ordered PbS0.5Se0.5 (P4/nmm, no. 129), (1 0 0) facet, 13.0 Å thin film by HSE06 hybrid DFT → computed minimum direct band gap 1.539 eV; vs expt.: bulk PbS0.5Se0.5 (alloy, Fm-3m): band gap = 0.33 eV (300 K)
ordered Ge0.5Si0.5O2 (P21/c, no. 14), (0 0 1) facet, 9.4 Å thin film by rev-vdW-DF2 → computed minimum direct band gap 2.670 eV
ordered Cd0.2Hg0.8S (Cm, no. 8) by HSE06 hybrid DFT → computed minimum direct band gap 0.678 eV
PbGeTeO6 (P312, no. 149) by HISS+SOC → computed minimum direct band gap 4.533 eV, directionally averaged hole effective mass (harmonic mean) 0.594 m_0
WMoS2Te2 (Pm, no. 6), 2D sheet, number of layers: 3 by TM (remark: doubtful: the gap is so narrow that the bands may be crossed or inverted) → computed minimum direct band gap 0.177 eV
YbCoO3 (Pnma, no. 62), (0 0 1) facet, 10.0 Å thin film by HSE06 hybrid DFT (remark: 4f levels left out) → computed minimum direct band gap 2.910 eV
hexagonal K3Bi (P63/mmc, no. 194), (0001) facet, 10.9 Å thin film by HSE06 hybrid DFT → computed minimum direct band gap 0.668 eV
TlCu3Se2 (C2/m, no. 12) by HISS+SOC → computed minimum direct band gap 1.282 eV